Calculated properties

crystal	space group	method	cell volume per atom [Å3/atom]	experiment
ZnCo3Fe7GeO16	No. 1	r2SCAN+U	10.6	-
Zr6MnBi2	No. 189	DFT-r2SCAN	22.7	-
NaBeSb	No. 194	DFT-r2SCAN	23.1	volume = 23.10 Å³/atom (diffraction)
CaBeSi	No. 129	DFT-r2SCAN	18.2	-